tetragonal HfO2 (hafnium dioxide) (P42/nmc) (at 2 GPa) was studied in MACE-MPA-0+D3(BJ) (machine-learned potential), where its volume per atom equals 11 Å³/atom. Experimentally, HfO2 (P21/c) at ambient pressure has a volume of 11.53 Å³/atom (diffraction).
cubic TaSi3Ge4 (P-43m) was studied in GGA-PBEsol, where its bulk modulus equals 78 GPa.
Within WC, orthorhombic ordered TiSi0.5Ge0.5 (Pmmm) (+3% [010]/[001] shear strain) is found to have a N(E) within ~0.2 eV of EF of 0.557 states/eV per atom.
Within GGA-PBEsol, SnWO5 (Pm) (+1.5% biaxial strain in the (001) plane, other dimensions held) is found to have a mean in-plane normal stress in the tension-positive convention of 5.969 GPa.
orthorhombic Sb2SSeI2 (Pmn21) was studied in HSE06@PBE, where its theoretical lowest direct bandgap equals 2.144 eV.
CuMg4As3 (P-6m2) (at 4 GPa) was studied in GGA-PBE, where its N(E) within ~0.2 eV of EF equals 0.247 states/eV per atom.
Within PET-MAD-S 1.6+D3(BJ) (machine-learned potential), MgZnSe2 (P3m1) (P3m1 order with 12% unlike pairs) is found to have a formation energy from the elements of -1.1 eV per atom.
hexagonal Nb2MoN3 (P-6m2) was studied in GGA-PBEsol, where its cell parameter a equals 2.941 Å, its c-axis length equals 16.39 Å, its density ρ equals 8.759 g cm⁻³ and its ⟨dNN⟩ equals 2.170 Å.
orthorhombic ZnGeO2 (Cmc21) (at 4.5 GPa) was studied in LDA, where its volume per atom equals 11 Å³/atom.
KYHf2O6 (Amm2) was studied in MACE-MPA-0 (machine-learned potential) (remark: without LO-TO splitting), where its highest optical phonon frequency at Γ equals 776 cm-1.
Within rev-vdW-DF2, monoclinic NbVO5 (Cm) is found to have an electron band mass of 1.31 mₑ.
Within GGA-PBE, rhombohedral InAlO3 (R3c) (using the InGaO3 cell parameters) (remark: without LO-TO splitting) is found to have a highest optical phonon frequency at Γ of 584 cm-1.
Within r²SCAN, rock-salt lead sulphide is found to have a Tm of 1313 K. As measured, it has a melting point of 1120 °C.
Within RPBE, orthorhombic MnFeB2 (Pmc21) is found to have a N(E) within ~0.2 eV of EF of 0.508 states/eV per atom, a spin polarization around the Fermi energy of -55.47 % and a largest single-site spin moment (m_max) of 1.932 μB.
δ-TaN (Fm-3m) was studied in GGA-PBE, where its bulk modulus equals 332 GPa. In experiments on TaN (phase not stated), the bulk modulus is 288 GPa.
ZrTi3O8 (Cmmm) (-2.4% biaxial strain in the (010) plane, other dimensions held) was studied in GFN1-xTB (tight binding) (remark: doubtful), where its electron band mass equals 1.45 mₑ.
Within EAM (force field), fluorite-type Al2Cu (at 10 GPa) is found to have a volume per atom of 16 Å³/atom. In experiments on Al2Cu (I4/mcm) at ambient pressure, the volume is 14.96 Å³/atom (diffraction).
Within r²SCAN, TiTaN2 (P3m1) (+0.8% biaxial strain in the (0001) plane) is found to have an ε⊥ (normal to the (0001) plane) of -0.792 %.
rhombohedral InGaAl2O6 (R3) (-3% axial strain in the [11-20] direction) was studied in MACE-MPA-0 (machine-learned potential), where its elastic strain energy equals 7.908 meV per atom and its longitudinal stress in uniaxial tension (+) or compression (−) equals -8.394 GPa.
Within LDA, trigonal ordered Ge0.25Si0.75 (P3m1) is found to have a volume per atom of 20 Å³/atom.
spinel zinc gallium oxide (Fd-3m) was studied in SevenNet-l3i5 (machine-learned potential), where its Hill-averaged shear modulus GH equals 71.10 GPa, its isotropic Young's modulus in the Voigt–Reuss–Hill (VRH) scheme equals 187.0 GPa, its elastic stiffness constant C11 equals 227.0 GPa, its elastic stiffness constant C12 equals 139.5 GPa, its elastic stiffness constant C44 equals 98.48 GPa and its Poisson's ratio (Voigt–Reuss–Hill average) equals 0.315. When ZnGa2O4 (Fd-3m) is measured, the Young's modulus is 227 GPa (polycrystal).
orthorhombic CsPbI2Br (Pmmm) (relaxed from Pmmm) was studied in MACE-MPA-0 (machine-learned potential), where its volume per atom equals 47 Å³/atom. Measurements on CsPbI2Br (P21/m) find a volume of 48.16 Å³/atom (295 K, diffraction).
Within optB88-vdW, alpha-magnesium dichloride (R-3m) is found to have a theoretical lowest direct bandgap of 5.453 eV. When MgCl2 (R-3m) is measured, the band gap is 9.2 eV.
orthorhombic ordered GeS0.5Se0.5 (Pmn21) ((010) biaxial strain, ε = -3%) was studied in rev-vdW-DF2, where its elastic strain energy equals 14.39 meV per atom and its mean in-plane normal stress in the tension-positive convention equals -3.564 GPa.